Q: What does PBEsol give for TiO2(B) (under biaxial strain of +1.2% in the (010) plane)?
A: The volume is 12.0 Å³ per atom.
Measurements on unstrained TiO2 (P42/mnm) find a volume of 10.41 Å³/atom (diffraction).

Task: estimate the PET-MAD-S 1.6 (machine-learned potential) result for CoAgZn2 [P4/mmm] (under biaxial strain of -1% in the (001) plane) (remark: without LO-TO splitting).
Answer: highest zone-center phonon 246 cm⁻¹

Task: estimate the PBE result for YInN2 [C2/m] (ordered, space group C2/m) (remark: doubtful: it includes the strain energy of another functional's geometry).
Answer: energy relative to the Cm order 17.11 meV/atom

Task: estimate the PBE result for filled skutterudite KCo4Sb12.
Answer: largest spin moment on one atom 0.000 μB

Q: What does Stillinger-Weber (force field) give for Zn3HgSe4 [R3m]?
A: The volume is 24.0 Å³ per atom.

Task: estimate the SevenNet-0 (machine-learned potential) result for Sr2RuSnO6 [I4/m].
Answer: volume 13.3 Å³ per atom

Q: What does PET-OMat-S (machine-learned potential) give for monoclinic WO3 [P2_1/c] (under biaxial strain of -1.6% in the (001) plane) (remark: doubtful)?
A: The volume is 13.9 Å³ per atom.
In the lab, unstrained WO3 (P21/c) shows a volume of 13.22 Å³/atom (diffraction).

Task: estimate the PBE result for CuAlSiSe4 [I-4].
Answer: shear modulus (Hill average) 26.49 GPa, Young's modulus (Hill average) 65.32 GPa, elastic constant C11 63.09 GPa, elastic constant C12 27.48 GPa and elastic constant C13 30.14 GPa

Task: estimate the PBE result for orthorhombic tridymite (SiO2) [C222_1].
Answer: lattice constant a 5.034 Å, lattice constant b 8.899 Å, lattice constant c 8.383 Å, density 2.126 g/cm³, mean distance to the nearest neighbour 1.621 Å and shortest distance from Si to another atom 1.616 Å
In the lab, it shows a = 5.034, b = 8.755, c = 8.212 Å (diffraction, on the paper's own axes) and a density of 2.26 g/cm³ (α-tridymite, natural mineral).

Q: What does EAM (force field) give for Fe4Co3Ni [P4/mmm] (uniaxially strained by +1% along [110])?
A: The volume is 11.4 Å³ per atom.

Q: What does PBE give for RuCoPtSi6 [Imm2] (-1% biaxial strain in the (100) plane)?
A: The lattice constant a is 3.926 Å, the lattice constant b is 5.866 Å, the lattice constant c is 11.40 Å, the density is 6.620 g/cm³, the mean distance to the nearest neighbour is 2.352 Å and the shortest distance from Ru to its first shell of neighbours is 2.432 Å.

Task: estimate the PBE result for Be [P63/mmc].
Answer: volume 7.9 Å³ per atom
In experiments on it, the volume is 8.11 Å³/atom (diffraction).

Task: estimate the rev-vdW-DF2 result for BaSrTi2O6 [Amm2] (+1% biaxial strain in the (010) plane).
Answer: electron effective mass 0.66 electron masses

Task: estimate the PBE result for ordered Ga0.5Al0.5N [Cm].
Answer: calculated smallest direct gap 2.740 eV

Task: estimate the HSE06+D3(BJ) result for ordered AgMg0.5Hg0.5AsS3 [P1].
Answer: calculated smallest direct gap 2.550 eV

Task: estimate the PBEsol result for Na2SrCdSb2 [Pmc2_1].
Answer: bulk modulus 31 GPa